Simulation summary

With DFT-r2SCAN, we obtain for ZnInAlSeS3 [P1] an electron effective mass m* of 0.24 m₀.

Calculations on cubic CuRu2Ta [No. 225] with BEEF-vdW yield a calculated band-gap energy of 0.00 eV.

Calculations on cubic Cs3TeO4F [No. 215] with DFT-HSE06 yield a lowest optical phonon frequency at Γ (imaginary shown as negative) of 38.21 cm^-1.

Calculations on trigonal Cd6S5Se [No. 157] with DFT-r2SCAN yield a V/N of 25.9 Å³ per atom.

Calculations on orthorhombic MnSr2O3 [No. 71] with DFT-HSE06 yield a lowest optical phonon frequency at Γ (imaginary shown as negative) of 120.9 cm^-1.

With DFT-HSE06, we obtain for HgZnTe2 [I-42d] a V/N of 32.0 Å³ per atom.

Calculations on rhombohedral Ni3PtO6 [No. 146] (+3% biaxial strain in the (0001) plane) with PBEsol+SOC yield a largest single-site spin moment (m_max) of 1.299 μ_B and a largest magnitude of the atomic orbital moment μ_L of 0.095 μ_B.

With DFT-r2SCAN, we obtain for stannite-type SnHgCu2S4 (-0.8% uniaxial strain along [100]) a V/N of 21.3 Å³ per atom.

Calculations on cubic BiRuTa [No. 216] with DFT-HSE06 yield a calculated band-gap energy of 1.25 eV.

With DFT-PBEsol, we obtain for tetragonal GaTiN2 [No. 123] a polycrystalline transverse sound velocity of 4.699 km s⁻¹ and a θ_D^el of 731.9 K.

With SCAN, we obtain for orthorhombic AlMnGe [No. 62] a calculated band-gap energy of 0.83 eV. When AlMnGe (P4/nmm) is measured, the band gap is 0 eV (metallic, no gap).

With HISS+SOC, we obtain for orthorhombic Au2RbPS4 [No. 23] a calculated band-gap energy of 3.00 eV.

Calculations on rhombohedral SnPS3 [No. 148] with evGW0@PBEsol yield a calculated band-gap energy of 2.30 eV.

With PET-OMat-S (machine-learned potential), we obtain for Ag2Cu2Al5In3 [Fmm2] a polycrystalline transverse sound velocity of 1.983 km s⁻¹ and a θ_D^el of 246.0 K.

With DFT-r2SCAN, we obtain for orthorhombic Pb2GeSi7 [No. 44] (on the lattice of Sn2GeSi7) an average nearest-neighbour interatomic distance of 2.416 Å and a mean distance d_avg of the 4 nearest atoms from the Pb site of 2.597 Å.

Calculations on tetragonal RhNbZr2 [No. 123] (on the lattice of Zr2NbAu) with DFT-PBEsol yield a ρλ perpendicular to the c-axis of 7.728 10⁻¹⁶ Ω m² and a (ρλ)_c of 10.29 10⁻¹⁶ Ω m².

Calculations on tetragonal GaCu2Ti [No. 123] with DFT-HSE06 (remark: doubtful: it relaxed to a cell whose proportions differ from the given one's by over 8%) yield a θ_D^el of 345.8 K.

With PET-OMat-S (machine-learned potential), we obtain for tetragonal Zn2SnCdTe4 [No. 82] (remark: doubtful: the cell is unstable against strain in DFT) a stiffness matrix element C44 of 9.96 GPa, a Poisson's ratio (Voigt–Reuss–Hill average) of 0.399, a v_L (polycrystal) of 2.921 km s⁻¹, a polycrystalline transverse sound velocity of 1.197 km s⁻¹ and a θ_D^el of 123.2 K.

With DFT-PBEsol, we obtain for tetragonal Ga2Y4O [No. 139] (remark: without LO-TO splitting) a highest Γ-point phonon frequency of 483 cm^-1.

With DFT-r2SCAN, we obtain for tetragonal Zr3GeO8 [No. 121] (+2% biaxial strain in the (110) plane, other dimensions held) an average nearest-neighbour interatomic distance of 1.959 Å, a minimum first-shell distance around Ge of 1.782 Å and a maximum distance from Ge to its first-shell neighbors of 1.793 Å.

Calculations on trigonal AgLaRb2I6 [No. 164] with PET-MAD-S 1.6 (machine-learned potential) (remark: without LO-TO splitting) yield a highest Γ-point phonon frequency of 149 cm^-1.

Calculations on orthorhombic AlCuTi2 [No. 47] with DFT-r2SCAN yield a V/N of 15.0 Å³ per atom.

With PET-OMat-S+D3(BJ) (machine-learned potential), we obtain for As2SeSBr2 [Pm] a highest zone-center phonon frequency of the computed cell of 312.9 cm^-1 and an excess enthalpy over a mechanical mixture of P21/m AsSeBr and P21/m AsSBr of 2.466 meV atom⁻¹.

With DFT-HSE06, we obtain for Sc2O2S [P-3m1] a calculated direct gap E_g,dir of 3.971 eV.